Computed values

r²SCAN+rVV10 predicts that cubic dimagnesium germanide has a unit-cell edge length a of 6.352 Å. Experimentally, it has a = 6.39 Å. PBE0 predicts that fluorite-type CoSi2 in Fm-3m has an enthalpy of formation of -0.3 eV per atom. When it is measured, the formation enthalpy is -24.6 kcal/mol, or -0.356 eV/atom (298 K). r²SCAN+D4 gives ThSi2-type barium digermanide a unit-cell edge length a of 4.773 Å and a unit-cell parameter c of 14.679 Å. Measurements on BaGe2 (I41/amd) find a = 4.755, c = 14.731 Å (diffraction). HSE06+D3 gives pseudo-hollandite TlCr5Se8 (remark: D3 may have made this false) a net spin moment of 1.1 μB/atom. BEEF-vdW, with its ensemble's spread predicts that B2 iron monoaluminide has an enthalpy of formation of -0.3 eV per atom. Measurements on FeAl (Pm-3m) find a formation enthalpy of -50 kJ/mol (B2). revPBE gives magnesite (magnesium carbonate) an isotropic shear modulus of 56.8 GPa, an isotropic Young's modulus of 142 GPa, an isotropic Poisson's ratio of 0.247, a second-order elastic constant C11 of 217 GPa, a second-order elastic constant C12 of 64.6 GPa and a second-order elastic constant C13 of 44.5 GPa. Experiment gives MgCO3 (R-3c) a shear modulus of 68 GPa (magnesite), a Young's modulus of 169.7 GPa (magnesite), a Poisson's ratio of 0.251 (calcite type, 298 K, Hill average of single-crystal stiffnesses, ultrasonic pulse), a C11 of 259 GPa (magnesite, 298 K), a C12 of 75.6 GPa (magnesite) and a C13 of 58.8 GPa (ultrasonic). rev-vdW-DF2 gives gadolinium orthovanadate (GdVO4) in No. 141 a V/N of 14 A^3/atom. As measured, GdVO4 (I41/amd) has a volume of 13.86 Å³/atom (293 K, diffraction). PBE+D3 predicts that lithium nickel phosphate (LiNiPO4) in No. 62 (remark: D3 may have made this false; the highest polar mode's) has an ωTO(Γ) of 1082 1/cm. vdW-DF-cx predicts that ZnSc2S4 in No. 227 has an enthalpy of formation of -1.7 eV per atom. PET-MAD (a learned potential that was trained on r²SCAN), at its own relaxed structure and not DFT's gives B11 TiAg in P4/nmm a V/N of 17 A^3/atom. Experimentally, TiAg (P4/mmm) has a volume of 17.17 Å³/atom (diffraction). DFT-PBEsol predicts that Heusler Ni2ZrAl has a V/N of 14 A^3/atom. MS2 gives CsCl-type caesium bromide in No. 221 a bulk modulus of 15 GPa. Experiment gives it a bulk modulus of 15.93 GPa (cesium chloride, single crystal, from stiffness constants). vdW-DF3-opt2 gives Er3Al5O12 in Ia-3d a longitudinal sound speed cl of 7.19 km/s, a shear-wave speed of 4.14 km/s and a Debye characteristic temperature of 620 K. Experiment gives it a Debye temperature of 630 K. BEEF-vdW gives cobalt thiophosphate (CoPS3) in No. 12 a spin moment at the Co site of 0.98 μB. Experimentally, CoPS3 (C2/m) has an ordered moment of 3.36 μB (monoclinic layered, single crystal, for Co, 4 K, single-crystal neutron diffraction). r²SCAN+U+rVV10, corrected for spin-orbit coupling predicts that MnI2 in P-3m1 has an enthalpy of formation of -0.8 eV per atom. In experiments on it, the formation enthalpy is -58 kcal/mol (298 K). DFT-HSE06 predicts that disodium hexatitanate (Na2Ti6O13) in No. 12 has a V/N of 12 A^3/atom. In experiments on it, the volume is 12.20 Å³/atom (diffraction).